formula, space group, theory, remark, calculated bandgap [eV], observed
hexagonal Y₂Sc₂O₄(OH)₂Se, P6₃/mmc, G0W0 with spin-orbit coupling, -, 3.25, -
triclinic PbSc₇In₇ZrF₄₈, P1, r2SCAN0, -, 6.60, -
orthorhombic WMo₂Te₆, Cmcm, HSE06 hybrid DFT, -, 1.13, -
orthorhombic Sr₂ScO₂(BO₃), Ima2, HSEsol, -, 5.80, -
monoclinic CsBa₂La₄Al₃Ti₂Ta₂O₂₂, P2₁/c, HSE06 hybrid DFT, -, 2.71, -
Y3Bi5O8I4Br4, Cmm2, HSE06 hybrid DFT, -, 3.11, -
orthorhombic MgBeAl₃BO₈, Pmn2₁, HSE06 hybrid DFT, -, 8.24, -
rhombohedral Li₁₂Ge₂S₅, R3̄m, r2SCANh, -, 1.59, -
triclinic ordered Ga₀.₅Al₁.₅Te₃, P1, r2SCAN meta-GGA, -, 1.31, -
Ba3Ge4Se, Pnma, HSE06 hybrid DFT, -, 1.47, -
monoclinic MgPtTe₄, P2/m, r2SCAN+rVV10, -, 0.00, -
monoclinic Nd₂Ir₂O₇, P2₁, r2SCAN meta-GGA, 4f levels left out, 0.00, "Nd2Ir2O7 (pyrochlore, Fd-3m): band gap 0.04 eV (5 K, optical conductivity)"
rhombohedral SrY₂O₄, R3m, HSEsol, -, 5.13, SrY2O4 (Pnma): band gap 6.1 eV (vacuum-ultraviolet reflectance)
monoclinic BeAl₂SiN₄, Pc, HSE06 hybrid DFT, -, 6.43, -
Sr2Bi2O2S3, C2/m, HSE06 hybrid DFT, -, 2.08, -
Na15AuMo8O32, C2/m, HSE06 hybrid DFT, -, 3.47, -
norsethite BaMg(CO₃)₂, R3̄c, DD-r2SCANH with spin-orbit coupling, -, 8.57, -
MgNb2O6, P-31m, HSE06 hybrid DFT, -, 4.58, "MgNb2O6 (Pbcn): optical gap 4.2 eV (single crystal, 15 K, optical absorption edge)"
monoclinic Ta₁₂MoO₃₃, C2, HSE06 hybrid DFT, -, 3.73, -
cubic Cu₃PS₄, P4̄3m, HSE06 hybrid DFT, -, 0.80, -
rhombohedral Ca₃(PO₄)₂, R3̄, DD-r2SCANH, -, 9.50, -
monoclinic Sc₃MoN₄, P2/c, r2SCAN+rVV10, -, 0.44, -
orthorhombic VS, Pmmn, HSE06 hybrid DFT, -, 2.19, -
BaCaMg4N4, P-3m1, HSE06 hybrid DFT, -, 1.80, -